First-principles data

r2SCAN gives Mg2NiAg3 [R-3m] a volumetric mass density of 6.791 g/cm3, a mean NN distance of 2.741 angstrom, an a of 5.384 angstrom, a unit-cell edge length c of 12.59 angstrom and a mean distance d_avg of the 6 nearest atoms from the Ag site of 2.665 angstrom.

r2SCAN predicts that yttrium silver telluride (YAgTe2) [No. 156] has a volumetric mass density of 5.890 g/cm3, a mean NN distance of 2.847 angstrom, an a of 4.479 angstrom, a unit-cell edge length c of 7.333 angstrom and a mean first-shell distance at the Te site of 2.987 angstrom. Measurements on it find a density of 6.6 g/cm³ (trigonal, CuScS2 type, X-ray) and a = 4.323, c = 7.03 Å (trigonal, CuScS2 type).

PBEsol gives SrPAs [Cmcm] a volumetric mass density of 4.625 g/cm3, a mean NN distance of 2.757 angstrom, an a of 4.030 angstrom, a b-axis lattice constant of 17.83 angstrom, a unit-cell edge length c of 3.867 angstrom and a mean distance d_avg of the 8 nearest atoms from the P site of 2.923 angstrom.

PBEsol predicts that ZrPtZn2 intermetallic [No. 63] has a volumetric mass density of 10.75 g/cm3, a mean NN distance of 2.600 angstrom, an a of 5.601 angstrom, a b-axis lattice constant of 10.89 angstrom, a unit-cell edge length c of 4.224 angstrom and a mean distance d_avg of the 12 nearest atoms from the Zn site of 2.852 angstrom.

r2SCAN predicts that Nb6MoW5 [Imm2] has a volumetric mass density of 13.01 g/cm3, a mean NN distance of 2.782 angstrom, an a of 4.561 angstrom, a b-axis lattice constant of 13.65 angstrom, a unit-cell edge length c of 6.446 angstrom and a W–neighbour distance averaged over the 8 closest atoms of 2.791 angstrom.

r2SCAN predicts that Sc2TiZn6 [P6/mmm] has a volumetric mass density of 5.980 g/cm3, a mean NN distance of 2.604 angstrom, an a of 7.421 angstrom, a unit-cell edge length c of 3.086 angstrom and a mean distance d_avg of the 14 nearest atoms from the Ti site of 2.921 angstrom.

r2SCAN gives Zr2Ti2PbSb [I4mm] a volumetric mass density of 7.963 g/cm3, a mean NN distance of 2.881 angstrom, an a of 4.008 angstrom, a unit-cell edge length c of 15.77 angstrom and a mean distance d_avg of the 9 nearest atoms from the Pb site of 2.931 angstrom.

PBEsol predicts that yttrium copper tin selenide (YCuSnSe3) [No. 40] has a volumetric mass density of 6.162 g/cm3, a mean NN distance of 2.577 angstrom, an a of 10.40 angstrom, a b-axis lattice constant of 13.24 angstrom, a unit-cell edge length c of 3.977 angstrom and a nearest-neighbor distance averaged over Se atoms of 2.440 angstrom.

HSE06 gives strontium lead titanium oxide (SrPbTi2O6) [No. 25] a volumetric mass density of 6.535 g/cm3, a mean NN distance of 2.006 angstrom, an a of 3.880 angstrom, a b-axis lattice constant of 7.779 angstrom, a unit-cell edge length c of 4.096 angstrom and a mean distance d_avg of the 8 nearest atoms from the Sr site of 2.673 angstrom.

r2SCAN gives cesium copper sulfide (CsCu4S3) [No. 123] a volumetric mass density of 5.317 g/cm3, a mean NN distance of 2.474 angstrom, an a of 3.944 angstrom, a unit-cell edge length c of 9.699 angstrom and a mean distance d_avg of the 20 nearest atoms from the Cs site of 3.798 angstrom. Experiment gives it a = 3.975, c = 9.689 Å (X-ray diffraction).

PBEsol predicts that magnesium palladium oxide (MgPd2O3) [No. 71] has a volumetric mass density of 7.458 g/cm3, a mean NN distance of 2.123 angstrom, an a of 3.083 angstrom, a b-axis lattice constant of 4.297 angstrom, a unit-cell edge length c of 9.585 angstrom and a mean distance d_avg of the 6 nearest atoms from the Pd site of 2.244 angstrom.

r2SCAN predicts that Cd4Cu4S7Se [No. 156] has a volumetric mass density of 4.901 g/cm3, a mean NN distance of 2.353 angstrom, an a of 3.877 angstrom, a unit-cell edge length c of 26.22 angstrom and a mean distance d_avg of the 4 nearest atoms from the Cu site of 2.305 angstrom.

r2SCAN predicts that Mg4SSe2Te [C2/m] has a volumetric mass density of 4.052 g/cm3, a mean NN distance of 2.693 angstrom, an a of 12.96 angstrom, a b-axis lattice constant of 3.911 angstrom, a unit-cell edge length c of 6.819 angstrom and a conventional-cell β of 100.2 degrees.

r2SCAN predicts that YNbO4 (yttrium niobate) [No. 36] has a volumetric mass density of 5.191 g/cm3, a mean NN distance of 1.992 angstrom, an a of 3.832 angstrom, a b-axis lattice constant of 15.12 angstrom, a unit-cell edge length c of 5.427 angstrom and a mean distance d_avg of the 9 nearest atoms from the Y site of 2.564 angstrom. In experiments on YNbO4 (C2/c), the density is 5.52 g/cm³.

r2SCAN gives TiMn2 intermetallic [No. 139] a volumetric mass density of 7.193 g/cm3, a mean NN distance of 2.466 angstrom, an a of 2.886 angstrom, a unit-cell edge length c of 8.744 angstrom and a mean distance d_avg of the 8 nearest atoms from the Ti site of 2.553 angstrom.

r2SCAN predicts that Be2SnGeBi2As2 [No. 5] has a volumetric mass density of 6.434 g/cm3, a mean NN distance of 2.424 angstrom, an a of 8.230 angstrom, a b-axis lattice constant of 11.84 angstrom, a unit-cell edge length c of 5.803 angstrom and a conventional-cell β of 134.8 degrees.

r2SCAN gives lanthanum yttrium oxide (La3YO) [No. 221] a volumetric mass density of 6.187 g/cm3, a mean NN distance of 2.811 angstrom, an a of 5.193 angstrom, a La–neighbour distance averaged over the 2 closest atoms of 2.596 angstrom and an Y–neighbour distance averaged over the 2 closest atoms of 3.672 angstrom.

r2SCAN gives ScPt2In intermetallic [No. 63] a volumetric mass density of 13.07 g/cm3, a mean NN distance of 2.797 angstrom, an a of 5.890 angstrom, a b-axis lattice constant of 10.01 angstrom, a unit-cell edge length c of 4.741 angstrom and a mean distance d_avg of the 12 nearest atoms from the Sc site of 2.928 angstrom.

r2SCAN gives Y2SeH4 [No. 166] a volumetric mass density of 4.922 g/cm3, a mean NN distance of 2.302 angstrom, an a of 3.764 angstrom, a unit-cell edge length c of 21.52 angstrom and a mean distance d_avg of the 14 nearest atoms from the Se site of 2.998 angstrom.

r2SCAN gives WC-type molybdenum mononitride a volumetric mass density of 9.026 g/cm3, a mean NN distance of 2.182 angstrom, an a of 2.865 angstrom, a unit-cell edge length c of 2.845 angstrom and a mean distance d_avg of the 6 nearest atoms from the N site of 2.182 angstrom. As measured, it has a = 2.86, c = 2.804 Å (WC type). As measured, MoN (phase not stated) has a density of 9180 kg/m³, or 9.18 g/cm³.

r2SCAN gives Cd5Cu intermetallic [No. 164] a volumetric mass density of 8.749 g/cm3, a mean NN distance of 2.910 angstrom, an a of 3.105 angstrom, a unit-cell edge length c of 14.22 angstrom and a mean distance d_avg of the 12 nearest atoms from the Cd site of 3.066 angstrom.

r2SCAN gives Mo3Ru intermetallic [No. 71] a volumetric mass density of 10.63 g/cm3, a mean NN distance of 2.643 angstrom, an a of 3.123 angstrom, a b-axis lattice constant of 4.436 angstrom, a unit-cell edge length c of 8.769 angstrom and a mean distance d_avg of the 8 nearest atoms from the Mo site of 2.692 angstrom.

r2SCAN predicts that molybdenum nitride (Mo3N) [No. 182] has a volumetric mass density of 9.545 g/cm3, a mean NN distance of 2.078 angstrom, an a of 5.053 angstrom, a unit-cell edge length c of 4.749 angstrom and a mean distance d_avg of the 2 nearest atoms from the Mo site of 2.078 angstrom.

r2SCAN predicts that Ru3Ir intermetallic [No. 25] has a volumetric mass density of 15.06 g/cm3, a mean NN distance of 2.652 angstrom, an a of 2.710 angstrom, a b-axis lattice constant of 4.287 angstrom, a unit-cell edge length c of 4.702 angstrom and a closest interatomic contact involving ruthenium of 2.649 angstrom.

r2SCAN gives FeCo2InGa3 intermetallic [No. 12] (remark: doubtful) a volumetric mass density of 8.205 g/cm3, a mean NN distance of 2.480 angstrom, an a of 5.914 angstrom, a b-axis lattice constant of 8.349 angstrom, a unit-cell edge length c of 4.934 angstrom and a conventional-cell β of 124.2 degrees.

PBEsol predicts that cesium copper fluoride (CsCuF5) [No. 71] has a volumetric mass density of 4.260 g/cm3, an a of 3.937 angstrom, a b-axis lattice constant of 6.783 angstrom and a unit-cell edge length c of 8.510 angstrom.

r2SCAN predicts that Be4Se3O [P-43m] has a volumetric mass density of 4.234 g/cm3, a mean NN distance of 1.948 angstrom, an a of 4.839 angstrom, a Se–neighbour distance averaged over the 4 closest atoms of 2.218 angstrom and an O–neighbour distance averaged over the 4 closest atoms of 1.786 angstrom.

r2SCAN gives AgLaTe2 [R-3m] a volumetric mass density of 6.566 g/cm3, a mean NN distance of 3.145 angstrom, an a of 4.615 angstrom, a unit-cell edge length c of 20.65 angstrom and a mean distance d_avg of the 6 nearest atoms from the Ag site of 3.117 angstrom.

r2SCAN predicts that titanium molybdenum niobium carbide (Ti2MoNbC4) [No. 99] has a volumetric mass density of 6.592 g/cm3, a mean NN distance of 2.140 angstrom, an a of 3.098 angstrom, a unit-cell edge length c of 8.732 angstrom and a mean distance d_avg of the 6 nearest atoms from the Mo site of 2.195 angstrom.

HSE06 gives RhAsSe [No. 198] a volumetric mass density of 8.175 g/cm3, a mean NN distance of 2.428 angstrom, an a of 5.931 angstrom and a Se–neighbour distance averaged over the 4 closest atoms of 2.476 angstrom. When RhAsSe (pyrite-type derivative) is measured, the density is 8.16 g/cm³ (298 K, X-ray density).

r2SCAN gives Ge5SnN8 [No. 166] a volumetric mass density of 6.737 g/cm3, a mean NN distance of 1.941 angstrom, an a of 5.897 angstrom, a unit-cell edge length c of 14.58 angstrom and a mean distance d_avg of the 6 nearest atoms from the Sn site of 2.105 angstrom.

r2SCAN predicts that zirconium niobium nitride (Zr3NbN4) [No. 221] has a volumetric mass density of 7.487 g/cm3, a mean NN distance of 2.271 angstrom, an a of 4.543 angstrom, a Zr–neighbour distance averaged over the 6 closest atoms of 2.271 angstrom and a Nb–neighbour distance averaged over the 6 closest atoms of 2.271 angstrom.